Computed values

Sc4HfN4 (R-3m)
functional: r2SCAN
free-carrier plasma energy without interband screening: 3.64 eV
smallest principal value of unscreened ħω_p: 1.89 eV
position of the lowest plasmon resonance: 13.77 eV
−ε1/ε2 at 633 nm: 1.1
solar absorptance of an opaque sample: 44 %
visible light transmission (VLT) through a 10 nm film: 68 %

tetragonal BiAgSr2 (#123)
functional: r2SCAN+rVV10
free-carrier plasma energy without interband screening: 3.07 eV
smallest principal value of unscreened ħω_p: 2.20 eV
position of the lowest plasmon resonance: 10.52 eV
−ε1/ε2 at 633 nm: 0.09
solar absorptance of an opaque sample: 51 %
visible light transmission (VLT) through a 10 nm film: 37 %

MgMnCo2C (P4/mmm)
functional: r2SCAN
free-carrier plasma energy without interband screening: 2.67 eV
position of the lowest plasmon resonance: 16.05 eV
solar absorptance of an opaque sample: 50 %
visible light transmission (VLT) through a 10 nm film: 28 %
⟨ε2^inter⟩ (800–2500 nm): 23

tetragonal AlAuCa (#129)
functional: r2SCAN
free-carrier plasma energy without interband screening: 5.33 eV
smallest principal value of unscreened ħω_p: 2.56 eV
position of the lowest plasmon resonance: 9.10 eV
solar absorptance of an opaque sample: 37 %
visible light transmission (VLT) through a 10 nm film: 22 %
width of the energy range where the principal components of Re ε differ in sign: 0.38 eV

cubic ZnAgPdZr (#216)
functional: r2SCAN
free-carrier plasma energy without interband screening: 4.54 eV
position of the lowest plasmon resonance: 12.34 eV
solar absorptance of an opaque sample: 43 %
visible light transmission (VLT) through a 10 nm film: 35 %
⟨ε2^inter⟩ (800–2500 nm): 34

tetragonal Ga2IrRuCa (#129)
functional: r2SCAN
free-carrier plasma energy without interband screening: 4.16 eV
smallest principal value of unscreened ħω_p: 3.23 eV
position of the lowest plasmon resonance: 14.64 eV
−ε1/ε2 at 633 nm: 0.44
solar absorptance of an opaque sample: 36 %
visible light transmission (VLT) through a 10 nm film: 23 %

tetragonal GaRhCaGe2 (#119)
functional: r2SCAN
free-carrier plasma energy without interband screening: 3.97 eV
smallest principal value of unscreened ħω_p: 3.20 eV
position of the lowest plasmon resonance: 15.31 eV
solar absorptance of an opaque sample: 46 %
visible light transmission (VLT) through a 10 nm film: 26 %
width of the energy range where the principal components of Re ε differ in sign: 0.00 eV

rhombohedral Al3CuHf2 (#166)
functional: r2SCAN
free-carrier plasma energy without interband screening: 3.77 eV
solar absorptance of an opaque sample: 45 %
visible light transmission (VLT) through a 10 nm film: 23 %
⟨ε2^inter⟩ (800–2500 nm): 33

face-centered cubic Pt
functional: r2SCAN
free-carrier plasma energy without interband screening: 8.86 eV
−ε1/ε2 at 633 nm: 1.2
solar absorptance of an opaque sample: 19 %
visible light transmission (VLT) through a 10 nm film: 17 %
⟨ε2^inter⟩ (800–2500 nm): 53
experimental value: plasma energy = 5.15 eV (Drude fit by eye to infrared optical constants)

cubic Ga12CoSc4 (#229)
functional: r2SCAN
free-carrier plasma energy without interband screening: 3.79 eV
position of the lowest plasmon resonance: 14.74 eV
−ε1/ε2 at 633 nm: 0.02
solar absorptance of an opaque sample: 36 %
visible light transmission (VLT) through a 10 nm film: 18 %
⟨ε2^inter⟩ (800–2500 nm): 56

cubic Rh4Sr3Ge4 (#217)
functional: r2SCAN
free-carrier plasma energy without interband screening: 2.31 eV
position of the lowest plasmon resonance: 13.62 eV
−ε1/ε2 at 633 nm: 0.05
solar absorptance of an opaque sample: 47 %
visible light transmission (VLT) through a 10 nm film: 36 %
⟨ε2^inter⟩ (800–2500 nm): 37

monoclinic Ir2Y3Si4 (#12)
functional: r2SCAN
free-carrier plasma energy without interband screening: 2.83 eV
smallest principal value of unscreened ħω_p: 2.21 eV
position of the lowest plasmon resonance: 17.25 eV
solar absorptance of an opaque sample: 49 %
visible light transmission (VLT) through a 10 nm film: 30 %
width of the energy range where the principal components of Re ε differ in sign: 0.00 eV

tetragonal Pd4Li3Sb (#139)
functional: r2SCAN
free-carrier plasma energy without interband screening: 5.32 eV
smallest principal value of unscreened ħω_p: 4.95 eV
−ε1/ε2 at 633 nm: 0.38
solar absorptance of an opaque sample: 36 %
visible light transmission (VLT) through a 10 nm film: 32 %
width of the energy range where the principal components of Re ε differ in sign: 0.00 eV

monoclinic SnIr2BaSb (#11)
functional: r2SCAN
free-carrier plasma energy without interband screening: 3.50 eV
smallest principal value of unscreened ħω_p: 2.21 eV
position of the lowest plasmon resonance: 12.12 eV
−ε1/ε2 at 633 nm: 0.22
solar absorptance of an opaque sample: 42 %
visible light transmission (VLT) through a 10 nm film: 32 %

orthorhombic Sn3Pd4La2 (#64)
functional: r2SCAN
free-carrier plasma energy without interband screening: 2.86 eV
smallest principal value of unscreened ħω_p: 2.31 eV
position of the lowest plasmon resonance: 12.20 eV
−ε1/ε2 at 633 nm: 0.17
solar absorptance of an opaque sample: 43 %
visible light transmission (VLT) through a 10 nm film: 31 %

tetragonal In4PdMg5 (#123)
functional: r2SCAN
free-carrier plasma energy without interband screening: 7.82 eV
smallest principal value of unscreened ħω_p: 6.47 eV
position of the lowest plasmon resonance: 11.69 eV
−ε1/ε2 at 633 nm: 1.4
solar absorptance of an opaque sample: 16 %
visible light transmission (VLT) through a 10 nm film: 19 %